Computed values

1. RbBiGeS₄ [#14]: r2SCAN volume 28.4 Å³/atom; vs observed: volume = 27.41 Å³/atom (153 K, diffraction)
2. Ba4Au3Ge20 [Pm-3n]: RPBE volume 25.2 Å³/atom; vs observed: volume = 23.32 Å³/atom (diffraction)
3. anti-CdI2-type tantalum hemicarbide: MS2 volume 13.6 Å³/atom; vs observed: volume = 13.77 Å³/atom (293 K, diffraction)
4. body-centered cubic tungsten: OFR2 volume 15.7 Å³/atom; vs observed: volume = 15.85 Å³/atom (diffraction)
5. perovskite potassium copper fluoride [#140]: AM05 volume 13.5 Å³/atom; vs observed: volume = 13.48 Å³/atom (diffraction)
6. Mo₂BC (molybdenum borocarbide) [#63]: HSE06 volume 10.1 Å³/atom
7. filled skutterudite PrFe₄P₁₂: r2SCAN+D3 volume 13.7 Å³/atom; vs observed: volume = 14.03 Å³/atom (diffraction)
8. KEuGeS₄ [#4]: r2SCAN+D4 volume 25.9 Å³/atom; vs observed: volume = 25.33 Å³/atom (167 K, diffraction)
9. spinel MnCr2S4 [Fd-3m]: r2SCAN+rVV10 volume 18.2 Å³/atom; vs observed: volume = 18.45 Å³/atom (diffraction)
10. Heusler Mn2VGa [Fm-3m]: PBEsol volume 11.8 Å³/atom; vs observed: volume = 14.15 Å³/atom (diffraction)
11. Os₂Si₃ (osmium sesquisilicide) [#60]: AM05 volume 13.8 Å³/atom; vs observed: volume = 13.74 Å³/atom (diffraction)
12. tetragonal magnesium fluoride: HSE06 volume 11.0 Å³/atom; vs observed: volume = 10.88 Å³/atom (diffraction)